In2O3 (Pbcn) was studied in HSE06, where its electronic permittivity equals 4.37, its refractive index equals 2.09, its birefringence equals 0.018, its reflectance below the gap equals 0.125 and its electronic polarisability equals 7.79 Å³ per formula unit. As measured, In2O3 (Ia-3) has an electronic permittivity of 3.95 and a refractive index of 1.9985 (minimum-deviation prism).
Within HSE06, monoclinic Co1 F6 Sr2 (P2$_1$/c, monoclinic) is found to have an electronic permittivity of 2.18, a refractive index of 1.48, a birefringence of 0.027, a reflectance below the gap of 0.037 and an electronic polarisability of 8.92 Å³ per formula unit.
rock salt thallium(I) chloride (Fm$\bar{3}$m, cubic) was studied in HSE06, where its electronic permittivity equals 4.04, its refractive index equals 2.01, its birefringence equals 0.000, its reflectance below the gap equals 0.113 and its electronic polarisability equals 7.74 Å³ per formula unit. In the lab, TlCl (Pm-3m) shows an electronic permittivity of 4.76 (293 K) and a refractive index of 2.193 (single crystal).
Cs2O2 (Immm) was studied in HSE06, where its electronic permittivity equals 2.84, its refractive index equals 1.69, its birefringence equals 0.027, its reflectance below the gap equals 0.065 and its electronic polarisability equals 9.24 Å³ per formula unit.
Within r²SCAN, rhombohedral La3 O6 Sn1 (R$\bar{3}$, rhombohedral) (remark: has imaginary modes) is found to have an electronic permittivity of 4.31, a refractive index of 2.08, a birefringence of 0.043, a reflectance below the gap of 0.122, an electronic polarisability of 21.9 Å³ per formula unit and a highest polar longitudinal frequency of 565 cm-1.
Within r2SCAN+U and HSE06, orthorhombic Bi2 O5 V1 (Ama2, orthorhombic) (remark: has imaginary modes) is found to have an electronic permittivity of 5.56, a refractive index of 2.36, a birefringence of 0.085, a reflectance below the gap of 0.163, an electronic polarisability of 16.1 Å³ per formula unit and a highest polar longitudinal frequency of 949 cm-1.
Within HSE06, monoclinic silver metaphosphate (P2$_1$/c, monoclinic) is found to have an electronic permittivity of 2.96, a refractive index of 1.72, a birefringence of 0.044, a reflectance below the gap of 0.070 and an electronic polarisability of 6.24 Å³ per formula unit.
orthorhombic rhodium vanadate (Cmcm, orthorhombic) was studied in HSE06, where its electronic permittivity equals 5.68, its refractive index equals 2.38, its birefringence equals 0.076, its reflectance below the gap equals 0.167 and its electronic polarisability equals 10.5 Å³ per formula unit.
triclinic Ag1 Ca1 F6 (P$\bar{1}$, triclinic) was studied in r2SCAN and HSE06, where its electronic permittivity equals 3.99, its ionic permittivity equals 5.16, its refractive index equals 2.00, its birefringence equals 0.878, its reflectance below the gap equals 0.111 and its electronic polarisability equals 13.2 Å³ per formula unit.
Within r²SCAN, hexagonal Ba1 O9 Si3 Ti1 (P$\bar{6}$c2, hexagonal) is found to have an electronic permittivity of 3.13, an ionic permittivity of 7.33, a refractive index of 1.77, a birefringence of 0.047, a reflectance below the gap of 0.077 and an electronic polarisability of 18.6 Å³ per formula unit. As measured, Ba1 O9 Si3 Ti1 (P-6c2) has a refractive index of 1.76 (benitoite, at 589 nm, single listed value) and a size of the birefringence of 0.047 (benitoite, single crystal, at 589 nm).
delta-strontium metasilicate was studied in r²SCAN, where its electronic permittivity equals 2.73, its ionic permittivity equals 5.24, its refractive index equals 1.65, its birefringence equals 0.027, its reflectance below the gap equals 0.060 and its electronic polarisability equals 6.19 Å³ per formula unit. Experiment gives SrSiO3 (monoclinic) a refractive index of 1.599 (at 589 nm, smaller of two listed indices).
NiP2TeO8 (P-1) was studied in HSE06, where its electronic permittivity equals 3.08, its refractive index equals 1.76, its birefringence equals 0.128, its reflectance below the gap equals 0.075 and its electronic polarisability equals 15.7 Å³ per formula unit.
Within HSE06, tetragonal F6 Mg1 Mn1 V1 (P4$_2$nm, tetragonal) is found to have an electronic permittivity of 2.20, a refractive index of 1.48, a birefringence of 0.027, a reflectance below the gap of 0.038 and an electronic polarisability of 7.48 Å³ per formula unit.
Within HSE06, LTT Pr$_2$NiO$_4$ is found to have an electronic permittivity of 4.56, a refractive index of 2.14, a birefringence of 0.077, a reflectance below the gap of 0.131 and an electronic polarisability of 12.1 Å³ per formula unit.
orthorhombic Ba3 Cr2 La2 O15 Ti3 (Cmmm, orthorhombic) was studied in HSE06, where its electronic permittivity equals 5.26, its refractive index equals 2.29, its birefringence equals 0.021, its reflectance below the gap equals 0.154 and its electronic polarisability equals 43.2 Å³ per formula unit.
ZnIn2O4 (Pnma) was studied in r²SCAN, where its electronic permittivity equals 4.36, its ionic permittivity equals 8.68, its refractive index equals 2.09, its birefringence equals 0.041, its reflectance below the gap equals 0.124 and its electronic polarisability equals 11.4 Å³ per formula unit.
Ba2CoB6O12 (R-3) was studied in r2SCAN+U and HSE06, where its electronic permittivity equals 2.87, its ionic permittivity equals 4.45, its refractive index equals 1.69, its birefringence equals 0.113, its reflectance below the gap equals 0.066 and its electronic polarisability equals 22.1 Å³ per formula unit.
orthorhombic Ba4 Mg1 N6 Si2 (Fddd, orthorhombic) was studied in HSE06, where its electronic permittivity equals 5.06, its refractive index equals 2.25, its birefringence equals 0.067, its reflectance below the gap equals 0.148 and its electronic polarisability equals 31.4 Å³ per formula unit.
triclinic Al2 Ba1 O14 P4 (P$\bar{1}$, triclinic) was studied in HSE06, where its electronic permittivity equals 2.49, its refractive index equals 1.58, its birefringence equals 0.030, its reflectance below the gap equals 0.050 and its electronic polarisability equals 21.1 Å³ per formula unit.
Within HSE06, monoclinic Fe1 O7 P2 (P2$_1$, monoclinic) is found to have an electronic permittivity of 6.44, a refractive index of 2.54, a birefringence of 0.966, a reflectance below the gap of 0.189 and an electronic polarisability of 20.9 Å³ per formula unit.
Within r²SCAN, monoclinic K$_3$Co(CN)$_6$ is found to have an electronic permittivity of 2.43, an ionic permittivity of 3.02, a refractive index of 1.56, a birefringence of 0.014, a reflectance below the gap of 0.048 and an electronic polarisability of 22.1 Å³ per formula unit.
1T-Li$_2$MnO$_2$ was studied in HSE06, where its electronic permittivity equals 3.44, its refractive index equals 1.86, its birefringence equals 0.039, its reflectance below the gap equals 0.090 and its electronic polarisability equals 4.91 Å³ per formula unit.
LaAgSe2 (P21/c) was studied in r2SCAN and r2SCAN+rVV10, where its electronic permittivity equals 8.61, its ionic permittivity equals 10.1, its refractive index equals 2.93, its birefringence equals 0.142, its reflectance below the gap equals 0.242 and its electronic polarisability equals 17.1 Å³ per formula unit.
Within HSE06, monoclinic Al1 Ga1 S3 (Cc, monoclinic) is found to have an electronic permittivity of 4.81, a refractive index of 2.19, a birefringence of 0.060, a reflectance below the gap of 0.139 and an electronic polarisability of 14.7 Å³ per formula unit.
rhombohedral strontium orthoborate (R$\bar{3}$c, rhombohedral) was studied in HSE06, where its electronic permittivity equals 2.85, its refractive index equals 1.69, its birefringence equals 0.114, its reflectance below the gap equals 0.065 and its electronic polarisability equals 13.5 Å³ per formula unit.
Within HSE06, SrMg2F6 (P-31m) is found to have an electronic permittivity of 1.91, a refractive index of 1.38, a birefringence of 0.001, a reflectance below the gap of 0.026 and an electronic polarisability of 6.84 Å³ per formula unit.
triclinic Al1 Ga1 Se1 Te3 Zn1 (P1, triclinic) was studied in r2SCAN and r2SCAN+rVV10, where its electronic permittivity equals 7.74, its ionic permittivity equals 2.57, its refractive index equals 2.78, its birefringence equals 0.079, its reflectance below the gap equals 0.222 and its electronic polarisability equals 33.1 Å³ per formula unit.
SrMnHfN3 (P21/m) was studied in r2SCAN+U and HSE06, where its electronic permittivity equals 6.29, its ionic permittivity equals 25.4, its refractive index equals 2.51, its birefringence equals 0.595, its reflectance below the gap equals 0.185 and its electronic polarisability equals 15.0 Å³ per formula unit.
RbBe2P3O10 (C2/c) was studied in r²SCAN, where its electronic permittivity equals 2.30, its ionic permittivity equals 2.87, its refractive index equals 1.52, its birefringence equals 0.020, its reflectance below the gap equals 0.042 and its electronic polarisability equals 15.3 Å³ per formula unit.
Within HSE06, tetragonal F6 Fe1 Mg2 (P4$_2$/mnm, tetragonal) is found to have an electronic permittivity of 2.07, a refractive index of 1.44, a birefringence of 0.016, a reflectance below the gap of 0.032 and an electronic polarisability of 6.37 Å³ per formula unit.
Within HSE06, cubic Mo1 O7 P2 (Pa$\bar{3}$, cubic) is found to have an electronic permittivity of 3.13, a refractive index of 1.77, a birefringence of 0.000, a reflectance below the gap of 0.077 and an electronic polarisability of 14.1 Å³ per formula unit.
monoclinic Ba1 Mg3 N4 Ti1 (Cm, monoclinic) was studied in r²SCAN, where its electronic permittivity equals 5.87, its ionic permittivity equals 10.3, its refractive index equals 2.42, its birefringence equals 0.076, its reflectance below the gap equals 0.173 and its electronic polarisability equals 18.5 Å³ per formula unit.